Simulation summary

## monoclinic ordered W0.75Mo0.25SeTe (Pm)
HSE06@PBE results
computed smallest direct gap: 1.367 eV

## CaCo2O4 (Pnma), +1% uniaxial strain along [100]
DFT-HSE06 results
computed smallest direct gap: 3.492 eV

## rhombohedral rhodium(III) oxide (R-3c), +0.5% (10-10) biaxial strain
DFT-PBE results
computed smallest direct gap: 0.866 eV
expt.: unstrained Rh2O3 (III, Pbca): band gap 1.2 eV

## beta-cristobalite silica (Fd-3m), +1.2% [001] uniaxial strain
B3LYP results
computed smallest direct gap: 7.315 eV
expt.: unstrained SiO2 (P42/mnm): optical gap 8.75 eV (single crystal, 290 K, optical absorption threshold)

## Mo2S3Se (P3m1), +1% uniaxial strain along [11-20]
r2SCAN+rVV10 results
computed smallest direct gap: 1.388 eV

## monoclinic ordered InGa0.5Al0.5O3 (Cm), +1.6% [010] uniaxial strain
SCAN results
computed smallest direct gap: 2.166 eV

## Al2PSb (R3m), at 2 GPa
DFT-HSE06 results
computed smallest direct gap: 1.192 eV

## cubic lead sulfide (Fm-3m), lattice parameters set to BaS values
DFT (LDA) results
computed smallest direct gap: 0.815 eV
expt.: unstrained PbS (rocksalt, Fm-3m): smallest direct gap 0.41 eV (300 K, direct)

## tetragonal lead titanate
DFT-HSE06 results
computed smallest direct gap: 3.574 eV

## kyanite (Al2SiO5) (P-1)
DFT-PBEsol results
computed smallest direct gap: 5.645 eV
expt.: band gap 9.4 eV (kyanite, 300 K, normal-incidence specular reflectance)

## anatase-type ZrO2 (I41/amd)
HSE06@PBE results
computed smallest direct gap: 6.146 eV
expt.: ZrO2 (monoclinic, P21/c): smallest direct gap 5.3 eV (electron energy loss spectroscopy)

## calcite-type gallium borate (R-3c), +1.2% (0001) biaxial strain
HSE06@PBE results
computed smallest direct gap: 5.811 eV